CaSrPI (Pmm2), at 1.5 gigapascals by optB88-vdW -> calculated E_g 0.78 eV
Li8GeO6 (P63cm), uniaxial [1-100] strain of +1% by GGA-PBE -> calculated E_g 3.68 eV
SnIn5 (R32), biaxially strained by +1% in the (0001) plane by GGA-PBEsol -> calculated E_g 0.00 eV
MoTiW2Se8 (Pmm2), at 1.5 gigapascals by GFN1-xTB (tight binding) -> calculated E_g 0.00 eV
AlB3N4 (P-6m2) by r²SCAN+rVV10 -> calculated E_g 3.03 eV
hexagonal lanthanum(III) oxide (P-3m1), biaxially strained by -3% in the (11-20) plane by GGA-PBE -> calculated E_g 3.72 eV; vs experiment: unstrained La2O3 (P-3m1): band gap 5.4 eV
PbGe2Te3 (P-3m1) by GGA-PBEsol -> calculated E_g 0.35 eV
Cd2BiPTe6 (P31m) by HSE -> calculated E_g 0.00 eV
InNi2Sb (P21), at 6 gigapascals by LDA (VWN) -> calculated E_g 0.00 eV
Sn2TiS6 (P-3m1) by B3LYP -> calculated E_g 1.57 eV
ZrMoN2 (P4/mmm) by vdW-DF -> calculated E_g 0.00 eV
AlGaInP3 (P3m1) by LDA -> calculated E_g 0.97 eV
InAlN2 (P3m1), +0.75% uniaxial strain along [0001] by HSE06@PBE -> calculated E_g 2.02 eV; vs experiment: Al0.5In0.5N (alloy, wurtzite, P63mc): optical gap 2.56 eV (film, sputtered on sapphire, degenerate n-type 10^20-10^21 cm-3, Burstein-Moss shifted)
ordered W0.5Mo0.5O2 (P-3m1) by PBE0 -> calculated E_g 1.60 eV
hexagonal gallium(III) phosphide, +3.6% [0001]/[11-20] shear strain by GGA-PBEsol -> calculated E_g 1.24 eV; vs experiment: GaP (P63mc): band gap 2.19 eV (nanostructure, film, 10 K, photoluminescence excitation)
AlCuMn2 (Pmmm), +1.5% [010]/[100] shear strain by LDA -> calculated E_g 0.00 eV